Computed values

According to r²SCAN, MgCeSn (I4/mmm, tetragonal) (biaxially strained by +3% in the (100) plane) has a DOS near EF (about ±0.2 eV) of 0.443 states/eV per atom, a spin polarisation near the Fermi level of 39.98 %, a maximum spin magnetic moment on a single atom of 1.060 Bohr magnetons, a strain energy of 14.91 meV per atom and an average in-plane stress (σxx + σyy)/2 (tensile > 0) of 2.714 GPa. In the lab, unstrained MgCeSn (Pnma) shows an ordered moment of 1.45 μB (for Ce, 2 K, neutron powder diffraction).
According to r²SCAN, BaSi₂ (barium disilicide) (P6/mmm, hexagonal) (+1% uniaxial deformation along [112̄0], cell otherwise fixed) has a DOS near EF (about ±0.2 eV) of 0.593 states/eV per atom, a ⟨vF⟩ of 5.844 10⁵ m/s, a strain energy of 0.591 meV per atom and a longitudinal stress in uniaxial tension (+) or compression (−) of 0.537 GPa.
At the GGA-PBEsol level, Ga3BP3Sb (Amm2) shows a DOS near EF (about ±0.2 eV) of 0.101 states/eV per atom, a shear modulus (VRH average) of 39.04 GPa, a Young's modulus (Voigt–Reuss–Hill average) of 100.1 GPa, a Hill-averaged Poisson ratio of 0.282, a calculated Vickers hardness (empirical relation) of 5.895 GPa and a polycrystalline longitudinal sound velocity of 5.290 km/s.
According to HISS+SOC, W₃VN₄ (Pm, monoclinic) has a DOS near EF (about ±0.2 eV) of 0.286 states/eV per atom.
At the BLYP level, V₃C₂ (R3̄c, rhombohedral) shows a DOS near EF (about ±0.2 eV) of 0.719 states/eV per atom.
At the OFR2 level, CaMgZnAl (F4̄3m, cubic) (6 GPa) shows a DOS near EF (about ±0.2 eV) of 0.273 states/eV per atom and a ⟨vF⟩ of 9.662 10⁵ m/s.
According to SOGGA, ordered AlP₀.₇₅Sb₀.₂₅ (R3m, rhombohedral) (ε_[0001] = -1.2%, uniaxial) has a DOS near EF (about ±0.2 eV) of 0.066 states/eV per atom, a strain energy of 1.271 meV per atom and a longitudinal stress in uniaxial tension (+) or compression (−) of -1.498 GPa.
According to GGA-PBEsol, Cu₂HfP₂ (P3̄m1, trigonal) (4 GPa) has a DOS near EF (about ±0.2 eV) of 0.128 states/eV per atom.
At the DFT-LDA level, TaCdI₄ (C2/m, monoclinic) shows a DOS near EF (about ±0.2 eV) of 0.622 states/eV per atom.
According to optB88-vdW, GeIn₂Te₄ (R3̄m, rhombohedral) has a DOS near EF (about ±0.2 eV) of 0.253 states/eV per atom.
At the MGGAC level, SrAg₂PbS₄ (I4̄2m, tetragonal) shows a DOS near EF (about ±0.2 eV) of 0.448 states/eV per atom.
According to DFT-LDA, SrNiAuCd (R3m) (+4.5% biaxial strain in the (11-20) plane) has a DOS near EF (about ±0.2 eV) of 0.474 states/eV per atom, a ⟨vF⟩ of 5.198 10⁵ m/s and an average in-plane stress (σxx + σyy)/2 (tensile > 0) of 3.453 GPa.
At the GGA-PBEsol level, Mg₃ZrCu₄ (Im3̄m, cubic) shows a DOS near EF (about ±0.2 eV) of 0.828 states/eV per atom, a shear modulus (VRH average) of 33.20 GPa, a Young's modulus (Voigt–Reuss–Hill average) of 88.57 GPa, a C11 of 116.5 GPa, a C12 of 75.15 GPa and a C44 of 45.59 GPa.
According to r²SCAN, ZrTa₂NbSi₂ (Cm, monoclinic) has a DOS near EF (about ±0.2 eV) of 0.582 states/eV per atom and a direction-averaged ρλ of 13.65 10⁻¹⁶ Ω m².
According to rMS-RPBEl, FeMn3B2 (Fmm2) (+2% biaxial strain in the (001) plane, other dimensions held) has a DOS near EF (about ±0.2 eV) of 1.075 states/eV per atom, a strain energy of 14.18 meV per atom and an average in-plane stress (σxx + σyy)/2 (tensile > 0) of 13.38 GPa.
At the GGA-PBEsol level, TiZrW₂Si₂ (I4mm, tetragonal) shows a DOS near EF (about ±0.2 eV) of 0.519 states/eV per atom, a C11 of 199.8 GPa, a C12 of 214.3 GPa, a C13 of 126.4 GPa, a C33 of 351.4 GPa and a C44 of 69.78 GPa.
According to r2SCAN-L, Ba₂FeO₂F₂ (I4/mmm, tetragonal) (lattice parameters set to Sr₂FeO₂F₂ values) has a DOS near EF (about ±0.2 eV) of 0.271 states/eV per atom, a spin polarisation near the Fermi level of -75.54 % and a maximum spin magnetic moment on a single atom of 3.210 Bohr magnetons.
According to GGA-PBEsol, ordered Y₂Mg₀.₅Zn₀.₅ (P4/mmm, tetragonal) has a DOS near EF (about ±0.2 eV) of 1.432 states/eV per atom, a shear modulus (VRH average) of 22.98 GPa, a Young's modulus (Voigt–Reuss–Hill average) of 59.05 GPa, a C11 of 72.13 GPa, a C12 of 33.01 GPa and a C13 of 38.66 GPa.
According to DFT-LDA, WCu₂ (P6/mmm, hexagonal) has a DOS near EF (about ±0.2 eV) of 0.846 states/eV per atom and a ⟨vF⟩ of 2.847 10⁵ m/s.
According to OFR2, PtGa (P6₃/mmc, hexagonal) (lattice parameters set to PtSn values) has a DOS near EF (about ±0.2 eV) of 0.332 states/eV per atom and a ⟨vF⟩ of 7.898 10⁵ m/s.
According to GGA-PBEsol, Lu₄O (Pm3̄m, cubic) has a DOS near EF (about ±0.2 eV) of 1.117 states/eV per atom.
According to HSE, L12 Pt₃Ag (Pm3̄m, cubic) (ε_[110] = -1%, uniaxial) (remark: doubtful) has a DOS near EF (about ±0.2 eV) of 0.637 states/eV per atom.
At the HSE level, RuZnGa₂ (P4/mmm, tetragonal) shows a DOS near EF (about ±0.2 eV) of 0.391 states/eV per atom and a ⟨vF⟩ of 6.497 10⁵ m/s.
At the GGA-PBEsol level, PdIn₂ (I4/mcm, tetragonal) (biaxially strained by +1.6% in the (100) plane) shows a DOS near EF (about ±0.2 eV) of 0.384 states/eV per atom and an average in-plane stress (σxx + σyy)/2 (tensile > 0) of 1.593 GPa.
At the r2SCAN+rVV10 level, CrGa₂Se₄ (P3̄m1, trigonal) shows a DOS near EF (about ±0.2 eV) of 0.384 states/eV per atom, a spin polarisation near the Fermi level of 71.63 % and a maximum spin magnetic moment on a single atom of 3.619 Bohr magnetons.
According to PBEsol+U, CaPtAgGe2 (F222) (on the lattice of SrPtAgGe2) has a DOS near EF (about ±0.2 eV) of 0.469 states/eV per atom.
At the r²SCAN level, ZrPd₂Cu (I4/mmm, tetragonal) shows a DOS near EF (about ±0.2 eV) of 0.384 states/eV per atom, a ⟨vF⟩ of 5.310 10⁵ m/s, a direction-averaged Drude plasma frequency of 4.619 eV, a Drude ħω_p (ab-plane component) of 4.622 eV, a Drude plasma frequency for light polarized along c of 4.611 eV and a direction-averaged ρλ of 13.87 10⁻¹⁶ Ω m².
According to GGA-PBEsol, Si₂CGe (P6₃mc, hexagonal) (biaxially strained by -1.5% in the (0001) plane) has a DOS near EF (about ±0.2 eV) of 0.246 states/eV per atom, a strain energy of 4.306 meV per atom and an average in-plane stress (σxx + σyy)/2 (tensile > 0) of -2.384 GPa.
According to GGA-PBEsol, Er₂SbO₂ (I4/mmm, tetragonal) (remark: doubtful) has a DOS near EF (about ±0.2 eV) of 2.212 states/eV per atom.
At the mBEEF level, WTi₃N₄ (Pmm2, orthorhombic) shows a DOS near EF (about ±0.2 eV) of 0.173 states/eV per atom, a spin polarisation near the Fermi level of -57.93 % and a maximum spin magnetic moment on a single atom of 0.701 Bohr magnetons.
At the HSE level, Nb₂VMoC₄ (R3m, rhombohedral) shows a DOS near EF (about ±0.2 eV) of 0.265 states/eV per atom.
According to r²SCAN, Ti₃Ag (Pm3̄n, cubic) has a DOS near EF (about ±0.2 eV) of 1.101 states/eV per atom.